Simulation summary

Task: estimate the DFT-LDA result for Tl5Sb4Bi (space group I-4m2).
Answer: atomic volume 36.9 Å3/atom

Task: estimate the GGA-PBE result for ordered Sn0.5Ge0.5 (space group P63mc).
Answer: mass per unit volume 5.300 g/cm³, mean nearest-neighbor separation 2.687 Å, lattice constant a 4.387 Å, c 7.195 Å and shortest interatomic distance involving Sn 2.687 Å

Q: What does DFT-LDA give for Ba2ZrSnO6 (space group Fm-3m)?
A: The mass per unit volume is 6.855 g/cm³, the mean nearest-neighbor separation is 2.230 Å, the lattice constant a is 8.255 Å and the mean bond length between the Sn site and its 6 nearest neighbours is 2.057 Å.

Task: estimate the PET-OMat-S (machine-learned potential) result for body-centered cubic Mo (-0.75% biaxial strain in the (001) plane).
Answer: atomic volume 15.6 Å3/atom
Experiment gives unstrained Mo (Im-3m) a volume of 15.58 Å³/atom (diffraction).